First-principles data

Crystal  Space group  Case  Functional  Remark  Result  observed
CePdGa₆ intermetallic  P4/mmm, No. 123  -  PBE  doubtful: the average over energy may be far from the value at the Fermi level itself, and can even change the other way  density of states within about 0.2 eV of the Fermi level 0.633 states/eV per atom  -
Al1 As1 In2 Sb2  Pm, No. 6  (010) biaxial strain, ε = -0.5%  PBE  -  lattice constant a 7.741 Å; lattice constant b 4.491 Å; lattice constant c 10.95 Å; density 5.015 g/cm³; mean distance to the nearest neighbour 2.663 Å; shortest distance from Al to its first shell of neighbours 2.597 Å  -
WS₂ (tungsten disulfide)  P6₃/mmc, No. 194  (0001) biaxial strain, ε = +0.5%  PBE+D3(BJ)  -  lowest optical phonon at the zone centre (negative if imaginary) 29.63 cm⁻¹; mean electronic relative permittivity 11.66  unstrained WS2 (3R, R3m): electronic permittivity = 6.8 (along c, 77 K, derived from reflectance at 0.83 um, liquid-nitrogen temperature)
nickel titanium vanadium oxide Ni₂TiVO₆  R3, No. 146  -  r2SCAN  -  largest spin moment on one atom 1.650 μB  -
Al3 N8 P3  R-3m, No. 166  -  optB88-vdW  doubtful  hole mass (harmonic mean over directions) 0.734 m_e  -
beryllium cadmium zinc selenide BeCd₂ZnSe₄  Pm, No. 6  (100) biaxial strain, ε = +0.75%  revPBE  -  volume 26.1 Å³ per atom  -
SiO₂ (silica)  Fd-3m, No. 227  -  PBEsol  without LO-TO splitting  highest zone-center phonon 1189 cm⁻¹  SiO2 (rutile (stishovite), P42/mnm): highest zone-centre phonon = 967 cm⁻¹ (Raman scattering)
HfNb3N4  P-6m2  -  PET-OMAD-S (machine-learned potential)  -  bulk modulus 278 GPa  -
holmium cobalt antimonide HoCo₂Sb₂  I4/mmm, No. 139  -  PBE  4f levels left out  computed gap between filled and empty bands at the mesh's k-points, which can be wider than the band gap (0 if under 0.1 eV) 0.00 eV  -
fluorite-type PtGa₂  Fm-3m, No. 225  -  PBEsol  -  volume 17.3 Å³ per atom  volume = 17.21 Å³/atom (diffraction)
lanthanum titanium gallium oxide La₂TiGaO₆  R-3, No. 148  -  PBEsol  -  formation energy -3.05 eV per atom  -
Ge2 N2 O1  Cc, No. 9  -  PBE  -  volume 10.0 Å³ per atom  Ge2 N2 O1 (Cmc21): volume = 13.68 Å³/atom (diffraction)
potassium sodium silver oxide KNa₂AgO₂  I4mm, No. 107  -  HSE06@PBE  -  computed smallest direct gap 3.789 eV  -
vanadium tin selenide VSn₂Se₆  P-3m1, No. 164  shear strain of +2.25% between the [1-100] and [0001] directions  PBE+D3(BJ)  -  density of states within about 0.2 eV of the Fermi level 0.365 states/eV per atom; spin polarisation near the Fermi level 69.03 %; largest spin moment on one atom 1.451 μB; energy relative to the unstrained cell 0.425 meV/atom; shear stress 0.250 GPa  -
2H delafossite YCuO₂  -  external pressure of 12 GPa  LDA  -  computed smallest direct gap 2.756 eV  -
Ba1 C2 F2 O6 Pb2  R-3m, No. 166  -2.25% equibiaxial strain in (10-10), other strain components zero  rev-vdW-DF2  -  mean distance to the nearest neighbour 1.707 Å; shortest distance from C to its first shell of neighbours 1.295 Å; longest distance from C to its first shell of neighbours 1.299 Å  -
In4PAs3  Pmm2  +2.4% biaxial strain in the (001) plane  r2SCAN+D3(BJ)  doubtful: so small a gap may close between the k-points  computed band gap 0.08 eV  -
CuAu-ordered GaAlAs₂  -  (001) biaxial strain, ε = +2%  PET-OMat-S (machine-learned potential)  -  energy relative to the unstrained cell 5.959 meV/atom; mean in-plane stress, positive in tension 1.977 GPa  -
Co₂P (dicobalt phosphide)  Fm-3m, No. 225  (001) biaxial strain, ε = +0.75%  LDA  -  density of states within about 0.2 eV of the Fermi level 0.522 states/eV per atom; mean Fermi velocity 4.873 10⁵ m/s; energy relative to the unstrained cell 2.081 meV/atom; mean in-plane stress, positive in tension 3.987 GPa  -
As1 Br1 Zr1  -  sheet, isotropic in-plane strain of +1%  HSE06  doubtful  electron affinity 4.20 eV  -
S2 Se1 Sn2 Te1  P3m1, No. 156  -  vdW-DF-cx  -  density of states within about 0.2 eV of the Fermi level 0.236 states/eV per atom  -
O1 Te1 Zr1  I-4m2, No. 119  -  MACE-MPA-0 (machine-learned potential)  -  formation energy -1.22 eV per atom  -
scandium indium nitride ScInN₂  R-3m, No. 166  -  PBEsol  -  lattice constant a 3.249 Å; lattice constant c 15.55 Å; density 6.582 g/cm³; mean distance to the nearest neighbour 2.261 Å; shortest distance from In to its first shell of neighbours 2.319 Å; longest distance from In to its first shell of neighbours 2.319 Å  -
Al₂Cd intermetallic  I4/mmm, No. 139  -  PBE+D3(BJ)  -  computed band gap 0.00 eV  -